melilite-type Er2Be2GeO7 | r²SCANh (remark: 4f levels left out) | computed band gap 6.18 eV
La3InTe6 in Cmc2_1 | r2SCAN | volume 37.4 Å³ per atom
W6Fe6C in Fd-3m | r2SCAN | bulk modulus 264 GPa
NaAg2GaF6 in P2_1/c, (010)-oriented surface | r2SCAN | surface energy 0.49 J/m²
Hg2GeF6 in R3m | r²SCAN+rVV10 | formation energy -2.04 eV per atom
La3VO6 in Cmc2_1 | r²SCAN+U with independent particles and r²SCAN+U's gap, at long wavelengths | long-wave birefringence by independent particles 0.041 | long-wave refractive index by independent particles 2.11
CuGeAsTe in I2_12_12_1, temperature: 300 | r²SCAN+rVV10 (remark: without scattering by electrons) | lattice thermal conductivity in its best direction at 300 K by the Boltzmann equation in r2SCAN 10.20 W/(m K) | mean lattice thermal conductivity with one isotope of each element at 300 K by the Boltzmann equation in r2SCAN 9.69 W/(m K) | lattice thermal conductivity along a at 300 K by the Boltzmann equation in r2SCAN 10.20 W/(m K) | lattice thermal conductivity along b at 300 K by the Boltzmann equation in r2SCAN 9.68 W/(m K) | lattice thermal conductivity along c at 300 K by the Boltzmann equation in r2SCAN 8.63 W/(m K)
β-NaFeO2-type magnesium tin nitride | HSE06 | computed least direct gap 2.30 eV [measured: MgSnN2 (alloy, Fm-3m): band gap 2.3 eV]
Sc2BiTe in P63/mmc | r²SCAN+rVV10 | volume 26.1 Å³ per atom
Cr3Se8 in R-3 | Meep, on r²SCAN | wire-grid extinction ratio at 193 nm 15.1 dB | wire-grid transmittance at 193 nm 25 %
ZnAl2O4 spinel in Fd-3m | Slack's formula on r²SCAN's elastic constants | lattice thermal conductivity at 300 K by Slack's formula 16.0 W/(m K) [measured: thermal conductivity 27.3 W/(m K) (ceramic, 97.0% dense, xenon flash)]
HfH2S in P-3m1, temperature: 600, bands: hse06, carriers: electrons, doping: 19 | strained cells' stresses (r²SCAN+rVV10) | longitudinal modulus, as AMSET was given it 103 GPa
GdMoB4 in Pbam | r2SCAN | density 7.64 g/cm³ | energy above competing phases -33 meV/atom | cohesive energy 6.36 eV/atom
Na5AsSe4Br2 in Amm2, (011)-oriented surface | r²SCAN+rVV10 | surface energy 0.31 J/m²
tetragonal rutile vanadium dioxide, without spin polarization | r2SCAN | formation energy -2.55 eV per atom [measured: VO2 (tetragonal, P42/mnm): formation enthalpy -713 kJ/mol]
GaCrF6 in R-3 | r²SCAN+U | density 4.21 g/cm³ | energy above competing phases 1 meV/atom
Ag2CuAsSe4 in I-4 | r2SCAN (remark: only rough, in a semimetal) | ratio of the second-greatest to the greatest of the three principal plasma energies 0.68
9R-barium ruthenate in R-3m, (10-11)-oriented surface | r2SCAN | work function 2.75 eV
Er2O2Te in I4/mmm, (001) surface | r2SCAN (remark: may be polar) | surface energy 1.68 J/m²
Ag2SnCl6 in Pnnm | HSE06 | computed least direct gap 2.85 eV | density 3.70 g/cm³ | energy above competing phases 9 meV/atom
NbMo7 in Fm-3m, (311)-oriented surface | r2SCAN (remark: perhaps lowered by a distortion) | surface energy 1.76 J/m²
CuVF6 in P-1 | r2SCAN | density 3.93 g/cm³ | energy above competing phases -27 meV/atom | cohesive energy 4.36 eV/atom
Y2Re3Ru in P63/mmc | r2SCAN | shear modulus 52 GPa | Young's modulus 144 GPa
Pb3TiO5 in P2_1 | HSEsol | formation energy -1.80 eV per atom
Er4Sb3Te in Pmmm | r²SCAN+D4 | bulk modulus 69 GPa
LaNbSi3 in P6_3/mmc, wavelength: 633, thickness: 10 | PBEsol | least plasma energy over polarisations 2.85 eV | ratio of the second-greatest to the greatest of the three principal plasma energies 0.83 | reflectance at 633 nm 50 % | plasmonic quality −ε1/ε2 at 633 nm 0.00 | lightness L* 77 | redness a* 0.00
Zn3InGaO6 in R3m, temperature: 300, mass of: In, mass: 300.0 | Boltzmann equation in the hybrid HSE06, with In's mass set to 300 | mean lattice thermal conductivity at 300 K by the Boltzmann equation in HSE06, with one element's mass changed 19.09 W/(m K) | lattice thermal conductivity in its best direction at 300 K by the Boltzmann equation in HSE06, with one element's mass changed 24.06 W/(m K) | lattice thermal conductivity in its worst direction at 300 K by the Boltzmann equation in HSE06, with one element's mass changed 9.16 W/(m K) | ratio of the best direction's lattice thermal conductivity to the worst's at 300 K by the Boltzmann equation in HSE06, with one element's mass changed 2.63 | mean lattice thermal conductivity with one isotope of each element at 300 K by the Boltzmann equation in HSE06, with one element's mass changed 19.77 W/(m K) | mean width of the phonons, as a share of their frequency, at 300 K by the Boltzmann equation in HSE06, with one element's mass changed 1.28 %
Ho2Ni2Sn in P4/mbm | r²SCAN, from the Fermi surface | mean plasma frequency 4.09 eV
Y4ZrN5 in I4/mmm, (110) surface | r2SCAN | work function 1.90 eV
Cs2Au4Cd5 in Fmmm, (130)-oriented surface | r2SCAN | surface energy 0.40 J/m²
Mg2SbN3 in C2/m | r2SCAN | formation energy -0.53 eV per atom
Ti3Au4 in I4/mmm | r2SCAN | volume 16.8 Å³ per atom